Simulation summary

Within r²SCAN, Sr3Si4 [Immm, #71] is found to have an incompressibility of 53 GPa. KAuSe [Cmcm] (no spin) was studied in r2SCAN+rVV10, where its heat of formation equals -0.8 eV/atom. Within r²SCAN, LiU3O8 [Amm2] is found to have a heat of formation of -3.4 eV/atom. Sc2MoO6 [P321, #150] (ion: Cu, by: interstitial, directions: 1) was studied in a search for hops corrected in HSE06 (with a learned potential, which alone relaxed some or all structures) (remark: here with no correction for the supercell's size), where its lowest barrier to long-range interstitial Cu migration with the HSE06 hybrid functional equals 0.418 eV. Within r²SCAN, Zr8CN7 [Fm-3m, #225] (no spin) is found to have a mass density of 7.15 g cm⁻³, a cohesive energy E_c of 7.26 eV/atom and a density of states at the Fermi energy of 0.296 per eV per atom. half-Heusler lithium zinc arsenide was studied in HSE, where its net magnetization equals 0.0 μB per atom. Within G₀W₀@r2SCAN, CdBe4Te5 [I-4m2, #119] is found to have a calculated G₀W₀ gap of 2.92 eV. Within r²SCAN, Hf3Ta2Ge3C [P6_3/mcm, #193] is found to have a mass density of 12.95 g cm⁻³, a formation energy ΔE_cp relative to the most competing phases of -60 meV per atom, a cohesive energy E_c of 6.82 eV/atom and a density of states at the Fermi energy of 0.12 per eV per atom. CaIrB [Pnma, #62] was studied in r²SCAN, where its modulus of rigidity equals 20 GPa and its Young's modulus equals 55 GPa. Within r2SCAN+rVV10, AgPb27Ti2O33 [P1, #1] (remark: the magnetic order is undecided) is found to have a net magnetization of 0.0 μB per atom. The (101) surface of Ba3In2O6 [I4/mmm] was studied in DD-RSH-CAM, as a correction to r2SCAN, where its ionization energy (IE) calculated with the DD-RSH-CAM hybrid functional equals 5.43 eV and its E_vac − E_CBM (DD-RSH-CAM) equals 2.28 eV. BaPd2Zn3 [P6/mmm, #191] was studied in r2SCAN+rVV10, where its mean atomic volume equals 19 Å³/atom. Within r²SCAN, the (213) surface of cesium tetraperoxotantalate(V) [I-42m, #121] (remark: may be polar) is found to have a specific surface energy of 0.3 J/m². ScHfRu2 [Fm-3m, #225] was studied in r2SCAN+rVV10, where its modulus of rigidity equals 91 GPa and its Young's modulus equals 236 GPa. Ba2CoZr3F20 [P1, #1] was studied in r²SCAN (remark: the magnetic order is undecided), where its net magnetization equals 0.2 μB per atom. Within RPBE, C16 copper dialuminide (110) is found to have an energy of nitrogen adsorption with the revised Perdew–Burke–Ernzerhof (RPBE) functional of -0.58 eV. Within r2SCAN+rVV10, spinel ZnFe2O4 [Fd-3m] is found to have a maximum local magnetic moment of 3.89 Bohr magnetons, a magnetic polarization J of 0.00 T and a min(E_non-FM) − E_FM of -37 meV per magnetic atom. In experiments on it, the ordered moment is 4 μB (spinel, for Fe, extrapolated to 0 K). In experiments on ZnFe2O4 (spinel, Fd-3m), the saturation magnetisation is 0.276 T (film, nanostructure, sputtered, annealed 300 C in air, nanocrystalline, cation-disordered, field in plane). Within r²SCAN, half-Heusler GdPdBi is found to have a calculated minimum direct band gap of 0.23 eV. Measurements on GdPdBi (F-43m) find a band gap of 0.07 eV (polycrystal, thermal activation of resistivity above room temperature). Ge on Te's site in Cd7ZnTe8 [F-43m] was studied in the study of a defect (r2SCAN+rVV10, against HSE06's band edges, with one trapped carrier's self-interaction removed), where its E_f(defect) at E_F = (E_V + E_C)/2 for the most favorable chemical potentials equals 1.88 eV and its ΔH_f of the defect at E_F = E_VBM + E_g/2 on its energetically preferred site, in its most favorable growth limit equals 1.88 eV. Within HSE, MgAs2O6 [P-31m] is found to have a calculated minimum direct band gap of 5.41 eV. Within r2SCAN+rVV10, CuHg2GaSe4 [I-42m, #121] is found to have a mass density of 7.05 g cm⁻³, a formation energy ΔE_cp relative to the most competing phases of 24 meV per atom, a cohesive energy E_c of 2.81 eV/atom and a density of states at the Fermi energy of 0.00 per eV per atom. YMgCu10 (11-26) [R3m, #160] was studied in r²SCAN, where its specific surface energy equals 1.5 J/m². FeNbTe2 [P2_1/c, #14] (no spin) was studied in r2SCAN+rVV10, where its mean atomic volume equals 23 Å³/atom. Experiment gives FeNbTe2 (P21/c) a volume of 22.91 Å³/atom (293 K, diffraction). Within the study of doping limits (r2SCAN, against HSE06's band edges), NdBi2O4Cl [P4/mmm, #123] is found to have an n-type doping limit below the conduction band minimum of -0.47 eV and a p-type dopability limit above the valence band edge of 1.05 eV. Within r²SCAN, ZrIr [Cmcm, #63] is found to have a mean atomic volume of 18 Å³/atom. Experimentally, ZrIr (Pm-3m) has a volume of 18.26 Å³/atom (diffraction). Within r2SCANh, Cu16Cd7SnSi8Se24S8 [Cm, #8] is found to have a calculated band gap with SOC of 1.63 eV, a mass density of 5.16 g cm⁻³ and a formation energy ΔE_cp relative to the most competing phases of 17 meV per atom. The (001) surface of westerveldite (iron monoarsenide) was studied in r²SCAN, where its specific surface energy equals 1.3 J/m². Within r²SCAN, Zr3Al2N [P4_132, #213] is found to have a modulus of rigidity of 92 GPa and a Young's modulus of 229 GPa. Cs8Au8RuI15Br8 [P1, #1] was studied in HSE, where its calculated band-gap energy equals 0.0 eV. CsZr2Sb3O12 [R-3c, #167] (temperature: 300) was studied in PET-OMAD, anharmonic (SCPH), at 300 K, on a structure that the potential relaxed and DFT didn't, where its volume at 300 K from SCPH with a machine-learned potential equals 17.46 Å³/atom. Within r²SCAN, RaSrNb4N8 [P-31m] is found to have a heat of formation of -1.2 eV/atom. Tm2Te5 [Cmcm, #63] was studied in r2SCAN+rVV10 (remark: 4f moments left out), where its net magnetization equals 0.0 μB per atom.